DFT results

DD-RSH-CAM predicts that 2H-YCuO₂ has a computed widest gap near the Fermi level of 4.985 eV and a computed gap between filled and empty levels of 4.985 eV. In experiments on YCuO2 (phase not stated), the optical gap is 3.5 eV. r2SCAN predicts that monoclinic Cu₄C₄N₄SeS₃ [Cm] has a volume of 17.6 Å³/atom. r2SCAN gives a neutral Co-on-Mo antisite (site 1 of 2) in MoRuRhCo [Pm] (32-atom cell) a density of states within about 0.4 eV of the Fermi level of 0.768 states/eV per atom, a spin polarisation near the Fermi level of -7.30 %, a net spin moment of the cell of 11.44 μB and a largest spin moment on one atom of 2.059 μB. TM predicts that phosphorus substituting for selenium (site 1 of 5) in triclinic HfSSe [P1] (on 1 of 10 sublattice sites) (remark: doubtful: it includes the strain energy of another functional's geometry) has a substitution energy of 2.13 eV. HSE06 gives orthorhombic KBa₂BiO₅ [Immm] a volume of 18.7 Å³/atom. HSE06 predicts that the (101̄0) face of rhombohedral Sc₂GeS [R3̄m] (slab thickness = 4.3 Å) (remark: doubtful: it includes the strain energy of another functional's geometry) has a surface energy of 1.14 J/m2. r2SCAN gives Mn substituting for Cu in stannite Cu2CdSnS4 [I-42m] (1 in 8) a lattice constant a of 5.616 Å, a lattice constant c of 10.98 Å, a mean distance from the doped site to its 4 nearest neighbours of 2.410 Å and a change in volume per atom of 2.165 %. LDA predicts that a (110)-oriented slab of Rb₂MnCu₂Te₄ (thickness t ≈ 8 Å (ordered-cell indices)) has a net magnetic moment of 0.34 μB/atom. r2SCAN gives the (010) face of orthorhombic strontium orthosilicate (Sr₂SiO₄) [Fddd] (slab thickness = 5.1 Å) an electron affinity of 2.03 eV. MS-B86bl gives gold substituting for germanium in tetragonal PdNiGe [P4/nmm] (on 1 of 8 sublattice sites) a density of states within about 0.4 eV of the Fermi level of 0.386 states/eV per atom. r2SCAN predicts that η-AuSn₄ [Ccce] has a volume of 25.5 Å³/atom. In experiments on AuSn4 (Aea2), the volume is 24.84 Å³/atom (diffraction). HSE06 gives the (110) surface of MoO2 [Fm-3m] (8.7 Å film) a computed band gap of 1.98 eV. r²SCAN+D3(BJ) predicts that zirconium substituting for tellurium (6-fold site) in β-arsenic telluride [R3̄m] (on 1 of 21 sublattice sites) has a mean distance from the doped site to its 6 nearest neighbours of 2.890 Å and a change in volume per atom of 0.428 %. r2SCAN predicts that PtSbAs [P213] has a volume of 20.4 Å³/atom. HSE06 gives hexagonal Ca₃STe₂ [P6₃/mmc] a formation energy of -1.91 eV/atom. HSE06+D3(BJ) gives a neutral selenium self-interstitial in monoclinic Ta₂W₂S₃Se₅ [Pm] (24 atoms per supercell) (remark: doubtful: the cells may differ in a second way, such as a distortion that only some of them made, so their differences needn't come from the stated change) a density of states within about 0.4 eV of the Fermi level of 0.230 states/eV per atom. r2SCAN predicts that cubic HfRuCoAl [F4̄3m] has a lattice constant a of 6.113 Å, a density of 10.63 g/cm³, a mean distance to the nearest neighbour of 2.647 Å and a shortest distance between two atoms of 2.647 Å. HSE06 gives CsPdBr3 [C2/c] a computed smallest direct gap of 2.359 eV. PBEsol predicts that Hg substituting for Ga in Mn2Zn5Ga [Pbam] (1 in 4) has a density of states within about 0.4 eV of the Fermi level of 0.496 states/eV per atom, a spin polarisation near the Fermi level of -14.05 %, a net spin moment of the cell of 20.03 μB and a largest spin moment on one atom of 2.780 μB. HSEsol+SOC predicts that In3Al2As4Sb [Imm2] has a computed smallest direct gap of 0.700 eV. HISS gives rhombohedral silicon monotelluride (SiTe) [R3̄m] a density of states within about 0.2 eV of the Fermi level of 0.081 states/eV per atom. PET-MAD-S 1.6 (machine-learned potential) gives orthorhombic Pb₈Sn₂S₈TeSe [Amm2] a formation energy of -0.60 eV/atom. r2SCAN gives tetragonal BaAgSeF [P4/nmm] a formation energy of -2.28 eV/atom. PBEsol predicts that a neutral vacancy on the oxygen sublattice (site 4 of 4) in tetragonal Ba₃Fe₂SnO₉ [P4/mmm] (30 atoms per supercell) has a density of states within about 0.4 eV of the Fermi level of 0.204 states/eV per atom, a spin polarisation near the Fermi level of -58.11 %, a net spin moment of the cell of 16.93 μB and a largest spin moment on one atom of 3.349 μB. PBEsol gives rhombohedral Au₂SnSb [R3̄m] an elastic constant C13 of 85.88 GPa, an elastic constant C33 of 96.45 GPa, an elastic constant C44 of 40.64 GPa, a Poisson's ratio (Hill average) of 0.413, a longitudinal speed of sound in a polycrystal of 3.110 km/s and a transverse speed of sound in a polycrystal of 1.195 km/s. PBEsol predicts that Ni3CoPt2 [Pm] has a volume of 12.1 Å³/atom. B3LYP gives Na substituting for Mg in ilmenite-type MgGeO3 [R-3] (1 in 8) a computed widest gap near the Fermi level of 4.960 eV, a computed gap between filled and empty levels of 0.000 eV, a net spin moment of the cell of 1 μB and a largest spin moment on one atom of 0.166 μB. As measured, undoped MgGeO3 (Pbca) has an optical gap of 5.68 eV (polycrystal, 295 K, diffuse reflectance). PBEsol gives rhombohedral Ti₂ZrMoC₄ [R3m] a bulk modulus of 280 GPa. HSE06 predicts that tetragonal V₄W₃ [I4/mmm] (remark: doubtful: it includes the strain energy of another functional's geometry) has a formation energy of -0.06 eV/atom. r2SCAN gives a (001)-oriented slab of Sr₃Rh₄Zn₂ (roughly 8 angstroms thick, using the ordered phase's crystallographic axes, outermost rhodium atoms replaced by palladium) a work function of 2.90 eV. MACE-MPA-0 (machine-learned potential) gives BaPdGe3 [I4mm] a volume of 22.5 Å³/atom. HISS predicts that rubidium substituting for barium (14-fold site) in orthorhombic Ba₅SnGe₂ [Fmmm] (on 1 of 20 sublattice sites) has a density of states within about 0.4 eV of the Fermi level of 0.389 states/eV per atom.